Computed values

CoSr2B2O6 (No. 12) by WC (remark: doubtful: it includes the strain energy of another functional's geometry) → formation energy -2.43 eV per atom
BiCaSeS (No. 160) by BEEF-vdW → formation energy -0.99 eV per atom
Fe2As2TeSe (No. 2) by PET-OMat-S (machine-learned potential) → formation energy -0.28 eV per atom
stannite SnHgCu2Te4 by PET-MAD-S 1.6+D3(BJ) (machine-learned potential) → formation energy -0.17 eV per atom
AuNiBa4 (No. 12) by LDA → formation energy -0.10 eV per atom
titanium ditelluride (No. 186) by rev-vdW-DF2 → formation energy -0.71 eV per atom; vs experiment: TiTe2 (P-3m1): formation enthalpy -0.736 eV/atom
NaCl-type gallium nitride by PET-OMAD-S (machine-learned potential) → formation energy -0.18 eV per atom; vs experiment: GaN (P63mc): formation enthalpy -130 kJ/mol, or -0.67 eV per atom (a quantity whose measured values have been debated)
La6SbBi5 (No. 12) by MACE-MPA-0 (machine-learned potential) → formation energy -1.11 eV per atom
Ta2Mg2O7 (No. 227) by GGA-PBEsol → formation energy -2.76 eV per atom
PtNiSi4 (No. 18) by SCAN (remark: doubtful: it includes the strain energy of another functional's geometry) → formation energy -0.36 eV per atom
MoCu2Cl6 (No. 148) by r2SCAN+D3(BJ) → formation energy -0.92 eV per atom
sodium trichloride (No. 166) by GGA-PBEsol → formation energy -0.94 eV per atom
NbAlHfN3 (No. 164), ordered P-3m1 structure with 0% unlike-atom pairs by RPA@r2SCAN → formation energy -1.34 eV per atom
SnGeP4Te8 (No. 12) by r2SCAN+rVV10 → formation energy 0.12 eV per atom
GaNiCo2 (No. 123) by RPA@PBEsol (remark: doubtful: it includes the strain energy of another functional's geometry) → formation energy -0.16 eV per atom
C6H22F4N2Sn (No. 2) by mBEEF (remark: doubtful: it includes the strain energy of another functional's geometry) → formation energy -0.57 eV per atom
InZnAuSe3 (No. 9), ordered P1 structure with 71% unlike-atom pairs by GGA-PBEsol → formation energy -0.37 eV per atom
SnTe2 (P-6m2) by r2SCAN+rVV10 → formation energy -0.04 eV per atom
Mg3Cd5S7Te (No. 8) by MACE-MPA-0 (machine-learned potential) → formation energy -0.88 eV per atom
PdNiFe2 (No. 129) by GAM (remark: doubtful: it includes the strain energy of another functional's geometry) → formation energy 0.00 eV per atom
BaAgP (P63/mmc) by HSE (remark: doubtful: it includes the strain energy of another functional's geometry) → formation energy -0.83 eV per atom
InGa3As3Bi (No. 160) by GGA-PBEsol → formation energy -0.12 eV per atom
Ir5Sc4Y (No. 123) by vdW-DF-cx (remark: doubtful: it includes the strain energy of another functional's geometry) → formation energy -1.01 eV per atom
Fe4NbHf3 (No. 123) by HSE (remark: doubtful: it includes the strain energy of another functional's geometry) → formation energy 0.15 eV per atom
ZnSr2Ba2 (No. 139) by LDA (remark: doubtful: it includes the strain energy of another functional's geometry) → formation energy -0.03 eV per atom
Pd2PtB2 (C2) by r²SCAN → formation energy -0.21 eV per atom
BiTi2Sb3 (No. 42) by GGA-PBEsol → formation energy -0.40 eV per atom
Cu2CdI4 (No. 121) by r²SCAN → formation energy -0.56 eV per atom
TaCu (R-3m) by PET-MAD-S 1.6 (machine-learned potential) → formation energy 0.36 eV per atom
NaCl-type mercury selenide, initial symmetry I4/mmm by LDA → formation energy -0.12 eV per atom; vs experiment: HgSe (sphalerite, F-43m): formation enthalpy -58.6 kJ/mol
Co2NiPd2Al5 (P-1) by r2SCAN+rVV10 (remark: doubtful: it includes the strain energy of another functional's geometry) → formation energy -0.64 eV per atom
CoTa (No. 11) by PET-OMat-S (machine-learned potential) → formation energy -0.24 eV per atom